Simulation summary

crystal & symmetry & method & result & measured \\
\hline
MnUTiO$_6$ & P312 & r2SCAN+U & maximum local magnetic moment 4.04 Bohr magnetons; saturation magnetization 0.54 T; ferromagnetic stabilization energy relative to the lowest competing magnetic order 15 meV per magnetic atom & - \\
Ce$_2$GdTh$_5$ & I4mm & r²SCAN & enthalpy of formation 0.05 eV atom⁻¹ & - \\
ordered BeSe$_{0.6}$S$_{0.4}$ & Cmc2$_1$ & r²SCAN & electronic contribution to the dielectric constant from r2SCAN 5.37 & - \\
RaTiO$_3$ & R3m & r²SCAN & enthalpy of formation -3.29 eV atom⁻¹ & - \\
Rb$_2$NpO$_4$ & I4/mmm & PBE & maximum local magnetic moment 0.92 Bohr magnetons; saturation magnetization 0.00 T; ferromagnetic stabilization energy relative to the lowest competing magnetic order -6 meV per magnetic atom & - \\
delafossite CuRhO$_2$ & - & r2SCAN+rVV10 & volume 11.6 Å³ per atom & volume = 11.71 Å³/atom (diffraction) \\
cerium(III) carbodiimide & C2/m & r2SCAN+rVV10 & calculated energy gap 0.81 eV & - \\
PtSeI & P2$_1$/m & r2SCAN+D4 & net magnetization 0.00 Bohr magnetons per atom & - \\